DFT results

[r2SCAN+rVV10] Pb3BiV3O12 (Cc, no. 9): atomic volume = 16.1 Å3/atom
[B3LYP] MnPSe3 (R-3, no. 148) (remark: it relaxed far from the starting structure): atomic volume = 42.2 Å3/atom
[PBEsol] wurtzite CdSe (P63mc, no. 186): atomic volume = 28.1 Å3/atom [measured: volume = 28.05 Å³/atom (diffraction)]
[r2SCAN+D3] CuCd(SeO3)2 (P21/c, no. 14): atomic volume = 13.9 Å3/atom [measured: volume = 14.13 Å³/atom (293 K, diffraction)]